| Formula | Space group | Case | Theory | Result | experimental value |
|---|---|---|---|---|---|
| GeSi2N4 | Imma | applied [010]–[001] shear of +3.38% | MACE-MPA-0 (machine-learned potential) | ΔE vs. the undeformed cell 10.12 meV atom⁻¹; shear stress τ 10.60 GPa | - |
| GeSi2O6 | C2 | - | GW (G₀W₀@PBE) | computed lowest direct bandgap 8.055 eV | - |
| Ba2TiSnO6 | P4/mmm | +0.75% biaxial strain in the (001) plane | rigid-ion Morse (force field) | volume 13.5 Å3/atom | - |
| 4H hexagonal silver | - | uniaxially strained by +0.75% along [1-100] | GGA-PBEsol | unit-cell edge length a 2.886 angstrom; lattice parameter c 9.318 angstrom; crystal density 10.72 g cm⁻³; average distance from each atom to its closest neighbor 2.859 angstrom; minimum first-shell coordination distance d_min of Ag 2.859 angstrom; maximum first-shell bond length around silver 2.886 angstrom | unstrained Ag (P63/mmc): a = 2.886, c = 10 Å (diffraction); unstrained Ag (phase not stated): density = 10.5 g/cm³ (293 K, cubic) |